compound & symmetry & system & functional & remark & atomic volume [A^3/atom] & observed \\
\hline
2H-ScCuO2 & - & +1.5% uniaxial strain along [0001] & MACE-MPA-0 (machine-learned potential) & - & 13 & unstrained ScCuO2 (P63/mmc): volume = 12.78 Å³/atom (200 K, diffraction) \\
Sr4Se3 & R-3m & - & r²SCAN+D3(BJ) & - & 34 & - \\
LaPtPO & P4/nmm & - & SevenNet-0 (machine-learned potential) & doubtful: it relaxed to a cell whose proportions differ from the given one's by over 8% & 18 & - \\
Ta8Sb & I4/mmm & - & DFT (r2SCAN) & - & 18 & - \\
C7H6N2 & P21 & at 1 GPa & rVV10 & - & 9 & C7H6N2 (P21) at ambient pressure: volume = 9.55 Å³/atom (110 K, diffraction) \\
Co2NiAg & P21/m & - & PET-OMat-S (machine-learned potential) & - & 13 & - \\
Hf4Ir3Au & Pm & - & BEEF-vdW & - & 19 & - \\
C11H17NS3 & P1 & - & HSE06+D3 & - & 10 & - \\
K2AcBiS4 & P2/m & - & hybrid DFT (HSE06) & - & 29 & - \\
NbCo2 & P63/mmc & -0.5% uniaxial strain along [0001] & MACE-MPA-0 (machine-learned potential) & - & 13 & unstrained NbCo2 (Fd-3m): volume = 12.95 Å³/atom (diffraction) \\
Sc2TiIn & P4/mmm & - & LAK & - & 23 & - \\
Hf4ZrTiN4O6 & Cm & at 2 GPa & PET-MAD-S 1.6 (machine-learned potential) & - & 14 & - \\
Pb4CdTe5 & I4/mmm & -2% biaxial strain in the (001) plane & hybrid DFT (HSE06) & - & 32 & - \\
cubic sodium tantalate & Pm-3m & - & DFT-LDA & - & 12 & volume = 12.15 Å³/atom (diffraction) \\
YIn5AlN7 & R3m & -1% biaxial strain in the (0001) plane & PET-OMAD-S (machine-learned potential) & - & 12 & - \\
Cs2AlGaC4O12 & P-1 & +1% uniaxial strain along [100] & DFT (PBEsol) & - & 13 & - \\
Rb3CrTe4 & I-43m & -1.5% biaxial strain in the (001) plane & SOGGA & - & 38 & - \\
RbBe4As3 & P4/mmm & - & hybrid DFT (HSE06) & - & 18 & - \\
Sc3CoGa3Ge2 & P-62m & +1.5% uniaxial strain along [1-100] & r²SCAN+rVV10 & - & 17 & - \\
Fe3Ru4Si & I4/mmm & - & hybrid DFT (HSE06) & - & 13 & - \\
elpasolite cesium sodium scandium chloride & - & - & DFT-LDA & - & 26 & - \\
RbKHfCl6 & I-4 & - & PET-OMAD-S+D3(BJ) (machine-learned potential) & - & 26 & - \\
CuScS2 & I-42d & - & DFT (PBEsol) & - & 20 & CuScS2 (P3m1): volume = 18.40 Å³/atom (diffraction) \\
Ag2SiSe3 & Cmc21 & - & SevenNet-0 (machine-learned potential) & - & 25 & - \\